First-principles data

- CdHgZn₂S₄ in Cm, uniaxial strain ε = -0.75% along [010]: PBEsol volume 21.9 Å³/atom
- Ru₇Al in P6̄m2: GFN1-xTB (tight binding) volume 13.8 Å³/atom
- In₄AuSbAs₄ in Imm2: r2SCAN volume 28.8 Å³/atom
- WMo₅ in Cmmm: HSE06 volume 15.5 Å³/atom
- WAlO₄ in Cmmm: r2SCAN-L volume 10.0 Å³/atom [experiment: WAlO4 (C2/m): volume = 9.78 Å³/atom (diffraction)]
- half-Heusler LiAlSn: r2SCAN volume 21.9 Å³/atom
- Fr₂MoOI₅ in I4mm: r2SCAN (remark: not the ground state) volume 44.4 Å³/atom
- WF₅ in C2/c, +2.4% biaxial strain parallel to (001): r2SCAN+rVV10 volume 13.8 Å³/atom
- Zn5S2Se3 in Imm2: MACE-MPA-0 (machine-learned potential) volume 22.3 Å³/atom
- GaAlN₂ in R3m: PET-OMat-S (machine-learned potential) volume 11.2 Å³/atom
- Ir₂Cu₂Pd in R3̄m: r2SCAN volume 13.4 Å³/atom
- Sc₃Mn₂Pd in P4/mmm: SevenNet-0 (machine-learned potential) (remark: doubtful: it relaxed to a cell whose proportions differ from the given one's by over 8%) volume 17.1 Å³/atom